{"formula": "orthorhombic Zr4Si3GeTe2Se2", "sg": "Fmm2, orthorhombic", "xc": "MACE-MPA-0 (machine-learned potential)", "remark": "doubtful: it relaxed to a cell whose proportions differ from the given one's by over 8%", "polycrystalline shear modulus in the Voigt-Reuss-Hill approximation [GPa]": 70.12, "aggregate Young's modulus Y (VRH) [GPa]": 169.7, "largest normal-mode wavenumber at the simulation cell's Brillouin-zone center [cm^-1]": 280.4, "E_mix (ref. Zr2Si2TeSe and Zr2Ge2TeSe, both P4mm) [meV/atom]": 2.972, "Voigt-Reuss-Hill Poisson ratio ν_VRH": 0.210, "polycrystalline P-wave velocity [km/s]": 5.439}
{"formula": "cubic HfFe5", "sg": "F-43m, cubic", "case": "+3.6% axial strain along [110] at fixed cross-section", "xc": "r2SCAN meta-GGA", "net magnetization [Bohr magnetons per atom]": 2.0}
{"formula": "tetragonal In2Ga2AlSb5", "sg": "I-4m2, tetragonal", "xc": "r2SCAN meta-GGA", "elastic stiffness coefficient c13 [GPa]": 36.37, "elastic stiffness coefficient c33 [GPa]": 76.67, "elastic stiffness coefficient c44 [GPa]": 35.61, "Voigt-Reuss-Hill Poisson ratio ν_VRH": 0.260, "empirically predicted hardness H_V [GPa]": 4.257, "polycrystalline P-wave velocity [km/s]": 4.049}
{"formula": "trigonal InAl2AsSb2", "sg": "P3m1, trigonal", "xc": "HSE06 hybrid DFT", "v_t (polycrystal) [km/s]": 2.585, "Debye characteristic temperature from elastic data [K]": 278.7}
{"formula": "tetragonal NaK2OCl", "sg": "P4/mbm, tetragonal", "xc": "GGA-PBEsol", "formation energy per atom [eV/atom]": -1.4}
{"formula": "trigonal RbPbIrH6", "sg": "P3m1, trigonal", "case": "constrained to the CsPbIrH6 lattice", "xc": "GGA-PBEsol", "lowest optical phonon frequency at Γ (imaginary shown as negative) [cm^-1]": 58.15, "average high-frequency dielectric constant": 5.007, "mean long-wavelength refractive index": 2.238, "optical birefringence (extraordinary minus ordinary)": -0.587}
{"formula": "alpha-WSnO4", "case": "(100) plane strained biaxially by +0.75%", "xc": "DD-RSH-CAM", "remark": "doubtful: the cell may not be fully relaxed", "theoretical lowest direct band-gap energy E_dir [eV]": 2.812, "measured": "unstrained WSnO4 (β (cubic), P213): band gap 2.7 eV (direct, approximate)"}
{"formula": "monoclinic LiHgBr3", "sg": "C2/m, monoclinic", "xc": "r²SCAN+D3(BJ)", "formation energy per atom [eV/atom]": -1.1}
{"formula": "monoclinic CaTa2O6", "sg": "C2/m, monoclinic", "xc": "GGA-PBEsol", "bulk modulus K [GPa]": 104}
{"formula": "Ca2LaNbO6", "sg": "R3", "xc": "DFT-LDA", "remark": "doubtful", "electron effective mass [mₑ]": 2.75}
{"formula": "rocksalt AgBr", "sg": "Fm-3m, cubic", "xc": "r2SCAN meta-GGA", "polycrystalline shear modulus in the Voigt-Reuss-Hill approximation [GPa]": 10.14, "aggregate Young's modulus Y (VRH) [GPa]": 28.33, "elastic stiffness coefficient c11 [GPa]": 66.86, "elastic stiffness coefficient c12 [GPa]": 35.53, "elastic stiffness coefficient c44 [GPa]": 7.52, "Voigt-Reuss-Hill Poisson ratio ν_VRH": 0.397, "measured": "shear modulus 8.89 GPa (rock salt, 298 K, Hill average of single-crystal constants, ultrasonic pulse), Young's modulus 24.7 GPa, C11 56.1 GPa (300 K), C12 32.8 GPa (cubic, single crystal, 298 K), C44 7.2 GPa (single crystal, 293 K, ultrasonic), Poisson's ratio 0.399"}
{"formula": "Zr4GeSi", "sg": "I422", "xc": "r2SCAN meta-GGA", "DOS within ~0.4 eV of E_F [states/eV per atom]": 0.521, "largest normal-mode wavenumber at the simulation cell's Brillouin-zone center [cm^-1]": 322.2}
{"formula": "TiRu2IrAl2", "sg": "Cmmm", "xc": "PET-OMat-S (machine-learned potential)", "bulk modulus K [GPa]": 212}
{"formula": "triclinic Ba3As2P4N8O6", "sg": "P-1, triclinic", "xc": "SevenNet-0 (machine-learned potential)", "bulk modulus K [GPa]": 69}
{"formula": "tetragonal ordered Ga0.5Al0.5N", "sg": "P4/mmm, tetragonal", "case": "-3% uniaxial strain parallel to [100]", "xc": "GGA-PBEsol", "ΔE vs. the undeformed cell [meV/atom]": 12.70, "longitudinal stress in uniaxial tension (+) or compression (−) [GPa]": -15.60}
{"formula": "rhombohedral ScZnPO", "sg": "R-3m, rhombohedral", "xc": "HSE06 hybrid DFT", "theoretical electronic band gap [eV]": 1.5}
{"formula": "WZrMo2S8", "sg": "P-6m2", "xc": "r²SCAN+D3(BJ)", "DOS within ~0.4 eV of E_F [states/eV per atom]": 0.135}
{"formula": "L12 Cu3Al", "sg": "Pm-3m, cubic", "xc": "OFR2", "DOS within ~0.2 eV of E_F [states/eV per atom]": 0.297, "⟨v_F⟩ [10⁵ m/s]": 10.56}
{"formula": "rhombohedral Ga5N3As2", "sg": "R3m, rhombohedral", "xc": "MACE-MPA-0 (machine-learned potential)", "volume per atom [A^3/atom]": 16}
{"formula": "tetragonal BeCu2GeS4", "sg": "I-42m, tetragonal", "xc": "PET-OMAD-S (machine-learned potential)", "formation energy per atom [eV/atom]": -0.5}
{"formula": "HgAl4As4S", "sg": "R3m", "xc": "GGA-PBEsol", "reciprocal of the direction-averaged inverse hole effective mass [mₑ]": 0.222}
{"formula": "tetragonal Sc4NbV3Si4", "sg": "I-42m, tetragonal", "xc": "SevenNet-l3i5 (machine-learned potential)", "volume per atom [A^3/atom]": 17}
{"formula": "orthorhombic TaNbAsP", "sg": "Pmm2, orthorhombic", "case": "(001) plane strained biaxially by -1%", "xc": "GGA-PBEsol", "volume per atom [A^3/atom]": 16}
{"formula": "NiGaSn", "sg": "F-43m", "xc": "GGA-PBEsol", "volume per atom [A^3/atom]": 17}
{"formula": "tetragonal KTlH2Br4", "sg": "I422, tetragonal", "xc": "B3LYP", "volume per atom [A^3/atom]": 31}
{"formula": "Ge4SSeTe2", "sg": "R3m", "xc": "PET-OMat-S (machine-learned potential)", "remark": "without LO-TO splitting", "highest optical phonon frequency at Γ [cm^-1]": 230}
{"formula": "orthorhombic CdIn2GeSb2As2", "sg": "Fmm2, orthorhombic", "xc": "PET-OMat-S+D3(BJ) (machine-learned potential)", "polycrystalline shear modulus in the Voigt-Reuss-Hill approximation [GPa]": 21.61, "aggregate Young's modulus Y (VRH) [GPa]": 56.50, "largest normal-mode wavenumber at the simulation cell's Brillouin-zone center [cm^-1]": 234.5, "E_mix (ref. CdIn2GeAs4 and CdIn2GeSb4, both I-42m) [meV/atom]": 17.12, "Voigt-Reuss-Hill Poisson ratio ν_VRH": 0.307, "polycrystalline P-wave velocity [km/s]": 3.727}
{"formula": "cubic W3Ti", "sg": "Pm-3n, cubic", "xc": "DFT-LDA", "formation energy per atom [eV/atom]": 0.1}
{"formula": "trigonal K2SeO3", "sg": "P-3m1, trigonal", "xc": "G0W0+BSE", "E_b^exc of the direct-exciton ground state [eV]": 2.263, "spectral position of the lowest-energy bright exciton [eV]": 5.835, "RI at 589 nm (incl. excitons)": 1.644}
{"formula": "tetragonal Ti2RhPt", "sg": "P4/mmm, tetragonal", "xc": "GAM", "volume per atom [A^3/atom]": 15}
{"formula": "orthorhombic Cu2Ag", "sg": "Cmcm, orthorhombic", "xc": "r2SCAN meta-GGA", "theoretical electronic band gap [eV]": 0.0}
{"formula": "tetragonal Cd3Se2Te", "sg": "I-4m2, tetragonal", "xc": "GGA-PBEsol", "electron effective mass [mₑ]": 0.04}